Computed values

In3GaP4 in Cm, -0.75% biaxial strain in the (001) plane by DFT-PBE -> CBM effective mass 0.06 m_0
CdMg3O6Zn2 in #157 by PBEsol+U -> CBM effective mass 0.24 m_0
C2SiZr in #186 by DFT-r2SCAN -> CBM effective mass 0.50 m_0
rock salt strontium monosulfide, under 6 GPa by DFT-PBEsol -> CBM effective mass 0.37 m_0
Ge2Si in #156 by DFT-PBE (remark: doubtful: the k-points may have missed a band edge, or a crossing of bands) -> CBM effective mass 0.28 m_0
calcium lanthanum sulphide in #122 by DFT-r2SCAN -> CBM effective mass 0.68 m_0
ordered Ge1.5Si1.5N4 in #146 by RPBE -> CBM effective mass 0.34 m_0
Ca3HfO9Zr2 in #164 by DFT-PBE -> CBM effective mass 0.60 m_0
AlLu4NbO10 in #9, ε_biax = +4.5% in the (001) plane, all other strains zero by r2SCAN+D3(BJ) -> CBM effective mass 0.51 m_0
AgI2In, two-dimensional structure, -1.6% uniaxial strain along the shortest lattice vector by DFT-PBE (remark: doubtful: the k-points may have missed a band edge, or a crossing of bands) -> CBM effective mass 0.61 m_0
magnesium metagermanate in #12, biaxial ε∥ = +3%, (001) plane by DFT-PBE -> CBM effective mass 0.30 m_0
PbS5Zn4 in #119 by DFT-PBEsol -> CBM effective mass 0.68 m_0
InGa5N6 in Cm, +2% uniaxial strain along [100] by GLLB-SC -> CBM effective mass 0.16 m_0
ordered W0.5Mo0.5O3 in #85, biaxial ε∥ = +0.5%, (001) plane by TPSS -> CBM effective mass 0.23 m_0
ordered GeHf0.5Ti0.5O3 in #225 by DFT (LDA) -> CBM effective mass 0.27 m_0
ordered Ge0.25Si0.75O2 in #65, biaxial ε∥ = -0.8%, (001) plane by TPSS -> CBM effective mass 0.41 m_0
hafnium germanate in #88, biaxial ε∥ = +3%, (001) plane by DFT-PBEsol (remark: doubtful) -> CBM effective mass 0.76 m_0
Ba3HfO9Ti2 in #164 by DFT-r2SCAN -> CBM effective mass 0.70 m_0
Cl9K3Sb2 in #150, biaxial ε∥ = -3%, (0001) plane by optB88-vdW -> CBM effective mass 0.97 m_0
ordered Ga0.25Al0.75N in #115, biaxial ε∥ = -2.4%, (110) plane by DFT-r2SCAN -> CBM effective mass 0.38 m_0
hexagonal diamond elemental silicon, under uniaxial strain of +2.4% in the [0001] direction, other dimensions fixed by GFN1-xTB (tight binding) -> CBM effective mass 0.55 m_0 [measured: unstrained Si (Fd-3m): electron mass = 0.26 mₑ (a conductivity mass)]
MgZn4S4Se in R3m by DFT-PBE -> CBM effective mass 0.17 m_0
LuTaO4 in Cmmm by DFT-PBEsol (remark: doubtful) -> CBM effective mass 0.88 m_0
ordered Mg0.5Zn0.5Cl2 in #115, under uniaxial strain of +2% in the [110] direction, other dimensions fixed by LAK -> CBM effective mass 0.45 m_0